crystal, space group, case, functional, result, measured
tetragonal SiTe₄Zn₂, I4̄, -, "the study of doping limits (r2SCAN+rVV10, against HSE06's band edges)", p-type pinning level E_pin − E_VBM 0.04 eV; E_CBM − E_pin for n-type doping 0.50 eV, -
monoclinic LaO₄Ta, -, -, hybrid DFT (HSE06), total (electronic + ionic) dielectric constant 48.1, "static permittivity 21.2 (monoclinic P21/c, ceramic, 300 K, infrared reflectivity fit)"
Bi4GeSe7, P-3m1, -, r2SCAN+rVV10, formation energy from the elements -0.39 eV per atom, -
tetragonal O₈TiZr₃, I4̄2m, -, DD-r2SCANH with spin-orbit coupling, difference between the lowest direct and fundamental band gaps (E_dir − E_g) in DD-r2SCANH 0.10 eV, -
tetragonal Pt₆SmZr, P4/mmm, -, DFT (r2SCAN), formation energy from the elements -1.07 eV per atom, -
hexagonal As₇Ni₁₂Tm₂, P6̄, -, DFT (r2SCAN), modulus of rigidity 52 GPa; Young's modulus 141 GPa, -
orthorhombic BiCTi₃, Cmcm, -, DFT (r2SCAN), D_calc 7.49 g/cm³; energy relative to competing phases -9 meV per atom; cohesive energy of the solid 5.38 eV per atom; total DOS at the Fermi energy 0.57 per eV per atom, -
SmCuPb, P63mc, -, DFT (r2SCAN), incompressibility 75 GPa, -
tetragonal IrNi₂V, P4/mmm, (2 1 2) surface plane, DFT (r2SCAN), work function 4.85 eV, -
orthorhombic LiSr₂Zn, Amm2, -, DFT (r2SCAN), volume 34.8 A^3/atom, -
cubic Gd₆Zn₂₃, Fm3̄m, "(1 1 0) surface plane, slab: large", DFT (r2SCAN), E_ad of Cl using r²SCAN -3.31 eV; DFT-r2SCAN OH adsorption energy -2.60 eV; difference in adsorption energy (Cl minus OH) at the r2SCAN level -0.714 eV, -
tetragonal Ag₂GeHgSe₄, I4̄2m, -, DFT (r2SCAN), E_surf of the energetically most favourable (001) termination 0.215 J/m^2, -
orthorhombic FSSc, Pmmn, (0 0 1) surface plane, r2SCAN+rVV10, χ (semilocal DFT) 3.95 eV; ionization potential (semilocal DFT) 5.86 eV, -
monoclinic CdK₄O₃, Cc, (0 1 0) surface plane, r2SCAN+rVV10, χ (semilocal DFT) 1.30 eV; ionization potential (semilocal DFT) 2.84 eV, -
monoclinic Ag₂In₂STe₃, C2, -, hybrid DFT (HSE06), theoretical minimum direct band gap 1.02 eV; theoretical SOC-corrected band gap 0.87 eV, -
tetragonal NSc₄Si₂, I4/mmm, (0 0 1) surface plane, "BEEF-vdW, on RPBE's structures", O adsorption energy (BEEF-vdW) -1.34 eV, -
Hf3Ta2Ge3, P63/mcm, face: (1 0 0), DFT (PBEsol), E_surf of the energetically most favourable (100) termination 1.90 J/m^2; Φ_(100) (most stable termination) 3.58 eV, -
hexagonal Ga₃Sb₃Ti₁₀, P6̄2m, -, DFT (r2SCAN), average energy of a set of vacancies 1.78 eV, -
tetragonal Ag₂HgSiTe₄, I4̄2m, ruthenium replacing silver, "the study of a defect (r2SCAN+rVV10, along one configuration coordinate)", FWHM of the defect emission band at room temperature 0.20 eV; defect Huang-Rhys factor S 7.1, -
orthorhombic CeRhSb, Pnma, -, DFT (r2SCAN), max. atomic moment 0.85 μB; saturation magnetic polarisation J_s 0.00 T; unsigned degree of spin polarisation at E_F 0.00 %; FM stabilisation energy against the most favourable competing order -9 meV per magnetic atom, -
Pd3CuGa, Cmcm, -, r2SCAN+rVV10, incompressibility 183 GPa, -
triclinic As₂₄Cd₁₆CuP₈Sn₁₅, P1, -, r2SCAN+rVV10, magnetization M 0.00 Bohr magnetons per atom, -
tetragonal Mn₃NbPd₁₂, P4/mmm, -, DFT (r2SCAN), formation energy from the elements -0.37 eV per atom, -
triclinic In₅Sb₃SnTe, P1, (2 1̄ 0) surface plane, r2SCAN+rVV10, surface energy σ 0.54 J/m^2, -
tetragonal S₂Sr, I4/mcm, -, "r2SCAN+rVV10, without spin-orbit coupling, at 300 K", electron DOS mass 2.08 mₑ; density of states effective mass of holes m_dh 0.69 mₑ, -
α-AgGaO2, R-3m, -, DFT (r2SCAN), theoretical VBM–CBM gap 1.10 eV, "band gap 2.38 eV (α, delafossite)"
Mg3SeS2, Cc, -, DFT (r2SCAN), magnetization M 0.00 Bohr magnetons per atom, -
orthorhombic Mn₂NiS₄, Imma, -, DFT (r2SCAN), volume 17.6 A^3/atom, -
orthorhombic GaLa₂Te, Cmcm, -, DFT (r2SCAN), magnetization M 0.00 Bohr magnetons per atom, -
monoclinic HfO₄Sn, P2/c, -, r2SCAN+rVV10, modulus of rigidity 87 GPa; Young's modulus 228 GPa, -
tetragonal Ba₃Bi₂O₆, I4/mmm, -, DFT (r2SCAN), modulus of rigidity 32 GPa; Young's modulus 85 GPa, -
Cs8Cd7In8RuF48, Cm, -, DFT (r2SCAN), formation energy from the elements -2.74 eV per atom, -